Calculated properties

compound & space group & system & method & remark & result & measured \\
\hline
orthorhombic Sr2CdPAs & Cmc21 & (100) slab, 8.7 Å film & HSE06 & - & ionization potential (IP) 3.9 eV & - \\
hexagonal Zr4AsN2S & P-6m2 & N(i)^× defect, 32-atom cell & HSE06 & - & D(E) averaged from about 0.4 eV below to about 0.4 eV above E_F 0.333 states/eV per atom & - \\
MnSe & P63mc & (10-10) surface, 14.3 Å film & HSE06 & not the ground state & maximum local spin moment 4.560 Bohr magnetons & - \\
AgBiSF2 & Cmcm & (100) surface, 5.7 Å film & PBEsol & - & electron affinity χ 4.0 eV & - \\
hexagonal KPbP & P63mc & - & HSE06 & - & mean atomic volume 32 Å^3/atom & - \\
Hf2SnSe6 & - & V substituting for Sn in a sheet, 1 in 4 & r2SCAN+rVV10 & - & calculated widest DOS gap near the Fermi level E_F 0.242 eV; calculated E_gap (HOMO-LUMO) 0.242 eV & - \\
trigonal CsGeO6I & P312 & - & HSE06 & - & unit-cell parameter a 5.034 Å; unit-cell parameter c 6.900 Å & - \\
NiTa2O6 & P42/mnm & - & PBEsol & - & maximum local spin moment 1.539 Bohr magnetons & ordered moment 1.6 μB (for Ni, 1.5 K, neutron powder diffraction) \\
tetragonal RbAgBr3 & I4/m & - & r2SCAN & - & D(E) averaged from about 0.4 eV below to about 0.4 eV above E_F 0.238 states/eV per atom & - \\
tetragonal Sr2PbSnO & P4/mmm & - & optPBE-vdW & doubtful: the cell and its end members may not have kept one structure & ΔH_mix relative to Sr3SnO (Pm-3m) and Pb3SnO (Pm-3m) -70.35 meV/atom & - \\
tetragonal Mg6YTi & P4/mmm & Sc(Y) defect, 1 in 4 & HSE06 & - & D(E) averaged from about 0.4 eV below to about 0.4 eV above E_F 0.479 states/eV per atom; spin polarisation of the electronic states near the Fermi level -10.72 %; total magnetic moment per cell 10.57 Bohr magnetons; maximum local spin moment 1.858 Bohr magnetons & - \\
monoclinic Hf3TaNb2C6 & C2/m & (010) slab, 9.6 Å film & HSE06 & - & work function φ 3.5 eV & - \\